Simulation summary

Task: estimate the SCAN result for CoCuAl2 in P4/mmm (at 2.5 GPa).
Answer: net spin moment 0.1 μ_B/atom

Task: estimate the PBEsol result for SrPbRu2O6 in Imm2.
Answer: net spin moment 0.3 μ_B/atom

Task: estimate the r2SCAN result for Ba3V2Ge4O14 in C2.
Answer: net spin moment 0.0 μ_B/atom

Q: What does PBE give for a free-standing 2D crystal of SbVTe4 (+3% uniaxial strain in its plane, at right angles to a shortest lattice vector)?
A: The net spin moment is 0.2 μ_B/atom.

Experiment gives LaCoO3 (phase not stated) a saturation moment per atom of 0.14 μB (epitaxial film under tensile strain).
Task: estimate the HSEsol result for cubic perovskite LaCoO3 (at 7.5 GPa) (remark: doubtful).
Answer: net spin moment 0.0 μ_B/atom

Q: What does revPBE give for rock-salt CoO in Fm-3m (on the lattice of FeO)?
A: The net spin moment is 1.5 μ_B/atom.

Q: What does LDA give for WVS2Se2 in P-6m2 (+1% uniaxial strain along [1-100])?
A: The net spin moment is 0.0 μ_B/atom.

Q: What does PBE give for Sr2CoWO6 in Fm-3m?
A: The net spin moment is 0.3 μ_B/atom.

Q: What does PBE give for ZrCr3N4 in Cmmm (remark: not the ground state)?
A: The net spin moment is 1.0 μ_B/atom.

Q: What does PBE+U give for PbFe2ZrO6 in R3?
A: The net spin moment is 0.0 μ_B/atom.

Task: estimate the PBEsol result for Nb2CrMnP2 in Pmn21 (+1.5% shear strain between [100] and [010]).
Answer: net spin moment 0.5 μ_B/atom

When LuTiFe11 (ThMn12 type, I4/mmm) is measured, the saturation moment per atom is 1.4 μB (4.2 K, extrapolated from higher temperatures, magnetization curves).
Q: What does PBE give for ThMn12-type LuTiFe11 in Imm2?
A: The net spin moment is 1.6 μ_B/atom.

Q: What does PBEsol give for Pt3Ni4 in C2/m (spins ferromagnetic)?
A: The net spin moment is 0.6 μ_B/atom.

Task: estimate the PBE result for Lu3Mn2C6 in P63/m.
Answer: net spin moment 0.2 μ_B/atom

When NiFe (alloy, Fm-3m) is measured, the saturation moment per atom is 1.64 μB (magnetic induction).
Q: What does PBE give for NiFe in C2/m?
A: The net spin moment is 1.6 μ_B/atom.

Experiment gives unstrained FePt (P4/mmm) a net moment of 1.7 μB/atom.
Task: estimate the PW91 result for L10 FePt in P4/mmm (+1% biaxial strain in the (001) plane).
Answer: net spin moment 1.6 μ_B/atom